ordered In0.5Al0.5As0.5Sb0.5 (P3m1) ((10-10) plane strained biaxially by +1.5%) was studied in PBE+rVV10L (remark: without LO-TO splitting), where its highest zone-center phonon equals 325 cm-1.
Within MACE-MPA-0 (machine-learned potential), intermetallic NaSn3 (Pm-3m) (at the lattice parameters of NaPb3) (remark: without LO-TO splitting) is found to have a highest zone-center phonon of 131 cm-1.
Within WC, intermetallic Hg3Sn (C2/m) (at the lattice parameters of In3Sn) (remark: without LO-TO splitting) is found to have a highest zone-center phonon of 115 cm-1.
Within DFT-PBEsol, the barium tin sulfide BaSnS3 (P6_3/mmc) (remark: without LO-TO splitting) is found to have a highest zone-center phonon of 342 cm-1.
ZnAl6SiN8 (Pm) was studied in DFT-PBE (remark: without LO-TO splitting), where its highest zone-center phonon equals 849 cm-1.
Within DFT-PBEsol, the lead zirconium oxide PbZrO3 (P4mm) (remark: without LO-TO splitting) is found to have a highest zone-center phonon of 544 cm-1.
Mg2PCl (P-6m2) was studied in PBE+D4 (remark: doubtful; without LO-TO splitting), where its highest zone-center phonon equals 354 cm-1.
the titanium aluminum arsenide TiAlAs2 (P-4m2) was studied in SevenNet-l3i5 (machine-learned potential) (remark: without LO-TO splitting), where its highest zone-center phonon equals 279 cm-1.
2H-WSe2 ((0001) plane strained biaxially by +2%) was studied in r2SCAN+rVV10 (remark: without LO-TO splitting), where its highest zone-center phonon equals 304 cm-1. When unstrained WSe2 (P63/mmc) is measured, the highest zone-centre phonon is 310 cm⁻¹ (resonant Raman scattering).
Within DFT (LDA), 2H-CuInO2 (P6_3/mmc) ((0001)-plane biaxial strain: -3.6%, cell clamped out of plane) (remark: without LO-TO splitting) is found to have a highest zone-center phonon of 800 cm-1. When unstrained CuInO2 (3-layer polytype, R-3m) is measured, the highest zone-centre phonon is 678 cm⁻¹ (powder, Raman).
Na3PS2Se2 (Fmm2) was studied in DFT-PBE (remark: without LO-TO splitting), where its highest zone-center phonon equals 523 cm-1.
the iridium cobalt palladium silicide Ir2CoPdSi8 (R-3m) was studied in MACE-MPA-0 (machine-learned potential) (remark: without LO-TO splitting), where its highest zone-center phonon equals 355 cm-1.
the sodium silver oxide Na3AgO (Pm-3m) ((001) plane strained biaxially by -1.6%) was studied in MACE-MPA-0 (machine-learned potential) (remark: without LO-TO splitting), where its highest zone-center phonon equals 312 cm-1.
Within MACE-MPA-0 (machine-learned potential), the titanium niobium nitride TiNbN2 (Imma) (remark: without LO-TO splitting) is found to have a highest zone-center phonon of 575 cm-1.
ordered Sn0.5Ge0.5Se0.125Te0.875 (Cm) was studied in PET-MAD-S 1.6 (machine-learned potential) (remark: without LO-TO splitting), where its highest zone-center phonon equals 174 cm-1.
fluorite-type NiSi2 (-1% [001] uniaxial strain) was studied in PET-OMAD-S (machine-learned potential) (remark: without LO-TO splitting), where its highest zone-center phonon equals 329 cm-1.
ZrO2 (P42/nmc) was studied in DFT-PBEsol (remark: without LO-TO splitting), where its highest zone-center phonon equals 641 cm-1. When it is measured, the highest zone-centre phonon is 648 cm⁻¹ (tetragonal, powder, Raman spectroscopy).
In2ClBr (R-3m) was studied in DFT-PBEsol (remark: without LO-TO splitting), where its highest zone-center phonon equals 120 cm-1.
intermetallic CuZn (Pm-3m) (at the lattice parameters of AuZn) was studied in optB86b-vdW (remark: without LO-TO splitting), where its highest zone-center phonon equals 106 cm-1.
Within DFT-PBEsol, BiScO3 (R3c) (at 5 GPa) (remark: without LO-TO splitting) is found to have a highest zone-center phonon of 680 cm-1.
Within SevenNet-0 (machine-learned potential), the gold indium oxide AuInO3 (C2/c) (remark: without LO-TO splitting) is found to have a highest zone-center phonon of 538 cm-1.
Within vdW-DF, wurtzite MgO ((11-20) plane strained biaxially by +3%) (remark: without LO-TO splitting) is found to have a highest zone-center phonon of 511 cm-1. In the lab, unstrained MgO (rocksalt, Fm-3m) shows a highest zone-centre phonon of 396 cm⁻¹ (single crystal, 300 K, infrared spectroscopic ellipsometry).
intermetallic LaPb3 (Pm-3m) (at the lattice parameters of LaSn3) was studied in AM05 (remark: without LO-TO splitting), where its highest zone-center phonon equals 146 cm-1.
the barium ruthenium niobium oxide Ba2RuNbO6 (Pmmm) was studied in SevenNet-0 (machine-learned potential) (remark: without LO-TO splitting), where its highest zone-center phonon equals 585 cm-1.